compound; space group; system; functional; remark; magnetic moment [μB/atom]; lab value
Pb₂FeV₂O₈; P2₁/m, monoclinic; -; r²SCAN; -; 0.0; -
BaLaCo2O6; P4/mmm; spins ferromagnetic; GGA-PBE; doubtful; 0.4; Ba0.5La0.5CoO3 (P4/mmm): saturation moment per atom 0.4 μB (5 K, SQUID magnetometry)
KCuVN₂; P4̄m2, tetragonal; +2% uniaxial deformation along [110]; r²SCAN; -; 0.2; -
Mn₂FeCo; Pmmm, orthorhombic; +1.5% biaxial strain in (001), no Poisson relaxation; DFT-LDA; -; 1.6; -
TiPbCSn; P3m1, trigonal; at 4 GPa; RPBE; -; 0.1; -
EuCo9In2; P4/mbm; -; PBE+U; -; 0.5; -
CoPdB; Ima2, orthorhombic; -; AM05; -; 0.2; -
SrMnO₃ (strontium manganite); C222₁, orthorhombic; biaxially strained by +1.5% in the (001) plane; GGA-PBEsol; not the ground state; 0.6; -
AgSbV₂O₆; R3, rhombohedral; -; optB88-vdW; -; 0.2; -
Co₂Cu₂Al; Imm2, orthorhombic; -1.5% uniaxial deformation along [100]; WC; -; 0.5; -
La₂MnFeO₆; R3̄, rhombohedral; +2% uniaxial deformation along [0001]; rSCAN; not the ground state; 0.1; -
TaCrN₂; P6̄m2, hexagonal; at 6 GPa; revTPSS; -; 0.2; -
ErZnPb; F4̄3m, cubic; biaxially strained by -3% in the (001) plane; GGA-PBEsol; not the ground state; 0.8; -
BaSrRu2O6; P4/mmm; -0.5% biaxial strain in the (100) plane; GGA-PBEsol; doubtful; 0.3; -
AlV₃O₆; R3, rhombohedral; +2.4% uniaxial deformation along [0001]; GGA-PBE; -; 0.6; -
Li₂MnF₆ (lithium hexafluoromanganate(IV)); P3̄1m, trigonal; -; r²SCAN; -; 0.3; -